Calculated properties

Crystal; Symmetry; Case; Functional; Remark; Result; experiment
monoclinic SrAgBiSe₃; P2₁/m, No. 11; -; GGA-PBEsol; -; mean atomic volume 26.5 A^3/atom; -
hexagonal EuZnGe; P6₃/mmc, No. 194; -; r²SCAN; -; magnetic moment per atom 2.34 μB per atom; saturation moment per atom 2.333 μB (hexagonal ZrBeSi-type, single crystal, in a saturating field, 1.8 K, SQUID magnetometry)
InAl2NAsP; Pm; 1 + 1 superlattice; HSE; -; computed electronic band gap 0.32 eV; -
orthorhombic ordered Cu₃Si₀.₅Ge₀.₅; Pmm2, No. 25; 1/1 superlattice; r²SCAN; -; DOS within ~0.4 eV of EF 0.258 states/eV per atom; -
monoclinic LiLa₂AuO₂TeS; Pm, No. 6; 2/2 superlattice; DFT-LDA; doubtful: it includes the strain energy of another functional's geometry; formation energy per atom -2.30 eV per atom; -
tetragonal CaIrPtSi₂; P4/nmm, No. 129; -; r²SCAN; -; "lattice parameter a 4.116 Å; c lattice constant 10.03 Å; mass per unit volume 9.449 g/cm3; mean NN distance 2.567 Å; avg. distance from Si to its 4 NNs 2.420 Å"; -
orthorhombic FeReAu₂Ga₄; Pmm2, No. 25; 1/1 superlattice; PET-OMat-S (machine-learned potential); -; "Voigt–Reuss–Hill shear modulus 33.82 GPa; E_VRH 93.23 GPa; frequency of the highest optical mode at Γ in the computed cell 257.2 1/cm; Poisson's ratio νH in the Hill approximation 0.378; longitudinal wave velocity of the polycrystalline aggregate 3.817 km s⁻¹; polycrystalline shear wave velocity 1.690 km s⁻¹"; -
tetragonal MoNi₃Cu₄; P-4m2, No. 115; -; r²SCAN+rVV10; -; "DOS within ~0.4 eV of EF 0.806 states/eV per atom; spin polarization near EF 14.92 %; maximum site-projected spin moment 0.736 μ_B"; -
orthorhombic TiGeO₄; Cmmm, No. 65; 1/1 superlattice; HSEsol; -; "strong optical absorption onset E_onset at 10 μm⁻¹ 4.705 eV; reflectance R at λ = 589 nm 14.80 %; n(589 nm) 2.251; extinction coefficient at 589 nm 0.000; n(193 nm) 2.043; extinction coefficient at 193 nm 0.829"; -
tetragonal Fe₃CoAl₂In₂; P4mm, No. 99; 2/2 superlattice; SevenNet-l3i5 (machine-learned potential); -; formation energy per atom -0.13 eV per atom; -
tetragonal ordered TiMoGe₀.₅Si₀.₅; P4mm, No. 99; -; r²SCAN; -; "mass per unit volume 7.120 g/cm3; mean NN distance 2.564 Å; lattice parameter a 3.563 Å; c lattice constant 7.134 Å; avg. distance from Mo to its 5 NNs 2.605 Å"; -
Pd6SnPb; Fm-3m; 1 + 1 superlattice; vdW-DF3-opt2; doubtful: it includes the strain energy of another functional's geometry; formation energy per atom -0.40 eV per atom; -
cubic NaSrZnBi; F-43m, No. 216; -; GGA-PBEsol; doubtful: the gap is so narrow that the bands may be inverted; orientationally averaged effective hole mass (harmonic average) 0.209 m_e; -
monoclinic ordered SrAgBiSe₁.₅S₁.₅; Pm, No. 6; 1/1 superlattice; r²SCAN+D3(BJ); doubtful: it includes the strain energy of another functional's geometry; formation energy per atom -1.02 eV per atom; -
monoclinic Co₂Ni₂In₂BiSb; Pm, No. 6; 2/2 superlattice; PET-OMat-S (machine-learned potential); -; mean atomic volume 17.8 A^3/atom; -
CsGeI3; R3m; -; GGA-PBEsol; doubtful: the k-mesh, or the interpolation on it, may be too coarse; "lattice parameter a 8.276 Å; c lattice constant 10.49 Å; mass per unit volume 4.692 g/cm3; mean NN distance 3.045 Å; avg. distance from Ge to its 3 NNs 2.772 Å"; a = 8.358, c = 10.61 Å (293 K, diffraction)
tetragonal ordered K₀.₅Na₀.₅NbO₃; P4mm, No. 99; 1/1 superlattice; DD-RSH-CAM; -; "strong optical absorption onset E_onset at 10 μm⁻¹ 4.962 eV; reflectance R at λ = 589 nm 12.46 %; n(589 nm) 2.091; extinction coefficient at 589 nm 0.000; n(193 nm) 2.771; extinction coefficient at 193 nm 1.028"; K0.5Na0.5NbO3 (alloy, Amm2): refractive index 2.247 (film, at 670 nm, in the basal plane, 298 K, waveguide refractometry)
trigonal Hf₃Zr₃GeBi₂; P3, No. 143; 2/2 superlattice; r²SCAN; -; DOS within ~0.4 eV of EF 0.641 states/eV per atom; -
trigonal ZnCd₅SeSTe₄; P3m1, No. 156; 1/1 superlattice; GGA-PBEsol; -; mean atomic volume 30.5 A^3/atom; -
cubic PtGe₂; Fm-3m, No. 225; -; OFR2; -; mean atomic volume 17.9 A^3/atom; PtGe2 (Pnnm): volume 17.39 Å³/atom (diffraction)
orthorhombic Ta₄VW; Pmmm, No. 47; 1/1 superlattice; MS-B86bl; -; DOS within ~0.4 eV of EF 1.232 states/eV per atom; -
rhombohedral ordered AlP₀.₅Sb₀.₅; R-3m, No. 166; -; HSE; doubtful: it includes the strain energy of another functional's geometry; formation energy per atom -0.16 eV per atom; -
trigonal ordered SnZn₀.₅Cd₀.₅Te₂; P3m1, No. 156; 1/1 superlattice; optPBE-vdW; -; "orientationally averaged effective hole mass (harmonic average) 0.908 m_e; frequency of the highest optical mode at Γ in the computed cell 174.9 1/cm"; -
C54-TiSi₂; -; -; SOGGA; -; mean atomic volume 13.6 A^3/atom; volume 14.14 Å³/atom (diffraction)